Calculated properties

1. VO [R3m]: r²SCAN+U volume 10 Å³/atom; vs lab value: VO (Fm-3m): volume = 8.74 Å³/atom (diffraction)
2. rhombohedral BiIn3Au [R3m, no. 160]: r2SCAN meta-GGA volume 30 Å³/atom